Calculated properties

DFT (PBEsol) run on Co7 Cu1 (space group No. 123) finished: theoretical density = 9.312 g/cm^3, mean nearest-neighbour distance = 2.455 Å, a = 3.497 Å, unit cell dimension c = 6.942 Å, Cu-site bond length averaged over the 12 nearest neighbours = 2.477 Å
DFT (PBE) run on ordered Cd0.5Zn0.5Te (space group No. 160) finished: theoretical density = 5.526 g/cm^3, mean nearest-neighbour distance = 2.719 Å, a = 4.506 Å, unit cell dimension c = 22.20 Å, Te-site bond length averaged over the 4 nearest neighbours = 2.766 Å
TPSS run on D03 Fe3Ga (space group Fm-3m) finished: magnetic moment per atom = 1.5 μB/atom
DFT (PBEsol) run on ordered Mg0.5Hg0.5S (space group No. 160) finished: elastic stiffness c13 = 41.02 GPa, elastic stiffness c33 = 87.10 GPa, elastic stiffness c44 = 14.21 GPa, νH = 0.371, longitudinal sound velocity vl (polycrystalline) = 4.013 km s⁻¹, vt (polycrystal) = 1.816 km s⁻¹
DFT (r2SCAN) run on Zr3TiPt4Si4 (space group Pm), +2% biaxial strain in the (001) plane finished: maximum first-shell bond length around platinum = 3.098 Å, relative change in the (001) interplanar spacing = -1.320 %
GFN1-xTB (tight binding) run on C1 Ge3 Si4 (space group No. 215), -3% biaxial strain in the (001) plane finished: DOS at the Fermi level = 0.171 states/eV per atom, strain energy Es = 16.16 meV per atom, avg. in-plane stress (+ = tension) = -4.429 GPa
PBE+D3 run on In2SeS (space group P-6m2) finished: ΔEf = -0.6 eV per atom
DFT (PBE) run on N7 Nb2 Ti5 (space group No. 12) finished: atomic volume = 10 Å³ per atom
DFT (PBE) run on YF3 (yttrium fluoride) (space group No. 221) finished: atomic volume = 21 Å³ per atom [experiment: YF3 (Pnma): volume = 11.95 Å³/atom (diffraction)]
GW (G0W0 from PBE) run on cubic perovskite rubidium cadmium fluoride, +0.75% shear strain between [001] and [110] finished: computed energy band gap = 6.1 eV
DFT (PBE) run on ordered In0.4Al0.6As (space group No. 5), +2% biaxial strain in the (001) plane finished: maximum first-shell bond length around aluminum = 2.529 Å, relative change in the (001) interplanar spacing = -1.537 %
PET-OMAD-S+D3(BJ) (machine-learned potential) run on WS2 (space group P63/mmc), +1% uniaxial strain along [11-20] finished: strain energy Es = 1.189 meV per atom, stress along the uniaxial loading direction (positive for tension) = 2.326 GPa
hybrid DFT (HSE06) run on Mn2 O6 Sn1 Ti1 (space group No. 146) finished: computed energy band gap = 2.7 eV
PBE+D3(BJ) run on Cu1 Ga5 S8 (space group No. 111) finished: CBM effective mass = 0.20 m0
DFT-LDA run on In1 O3 Sc1 (space group No. 194) finished: softest optical mode frequency at q = 0 (negative if unstable) = 69.41 cm-1
vdW-DF-C09 run on Ge1 Ru1 Sc1 (space group No. 189) finished: atomic volume = 16 Å³ per atom